Crystal, Symmetry, measured, Method, Remark, Result
cubic BeNbOsGa, F-43m, -, LAK, -, cell volume per atom 14.4 Å^3/atom
monoclinic Zn2HfSnO6, P2_1/c, -, DFT-LDA, -, electron effective mass m* 0.27 m₀
lime (CaO), -, highest zone-centre phonon 311 cm⁻¹, r2SCAN+D4, without LO-TO splitting, maximum zone-center phonon frequency (no LO-TO splitting) 287 cm-1
monoclinic ordered Cd0.75Hg0.25S0.25Te0.75, Pm, -, DFT-LDA, -, cell volume per atom 31.2 Å^3/atom